Computed values

M06-SX gives AgPdSn (F-43m) (on the lattice of AgAuSn) an average DOS within approximately ±0.2 eV of the Fermi level of 0.372 states/eV per atom and a mean magnitude of the group velocity on the Fermi surface of 12.07 10⁵ m/s.

Experiment gives Ru2B3 (P63/mmc) a volume of 9.36 Å³/atom (diffraction). WC predicts that Ru2B3 (P63/mmc) has a cell volume per atom of 9.3 A^3/atom.

MGGAC predicts that monoclinic ordered In0.6Al0.4Sb0.6P0.4 (No. 12) has a calculated bandgap of 0.00 eV.

PET-OMAD-S (machine-learned potential) predicts that trigonal Au2SrS2 (No. 164) has an E_f of -0.70 eV atom⁻¹.

HSE06 gives orthorhombic Li2RbBrCl2 (No. 71) (-0.8% strain applied along the [010] axis) a CBM effective mass of 0.40 mₑ.

r2SCAN predicts that orthorhombic Pt4Rh3 (No. 71) (+2.4% [001] uniaxial strain, lateral dimensions fixed) has an average DOS within approximately ±0.2 eV of the Fermi level of 1.785 states/eV per atom, an E_strained − E_unstrained of 9.801 meV/atom and a stress along the uniaxial loading direction (positive for tension) of 8.395 GPa.

HSE06 predicts that cubic In4Ag3CdLa4Mg4 (No. 215) has an average DOS within approximately ±0.4 eV of the Fermi level of 0.317 states/eV per atom, a Voigt–Reuss–Hill shear modulus of 16.24 GPa, a Young's modulus E in the Hill approximation of 44.26 GPa, a C11 of 65.37 GPa, a C12 of 48.04 GPa and a C44 of 24.69 GPa.

optB88-vdW predicts that tetragonal AlGa2MgCa (No. 119) has a lowest Γ-point phonon frequency excluding acoustic modes (imaginary reported as negative) of 103.5 cm^-1.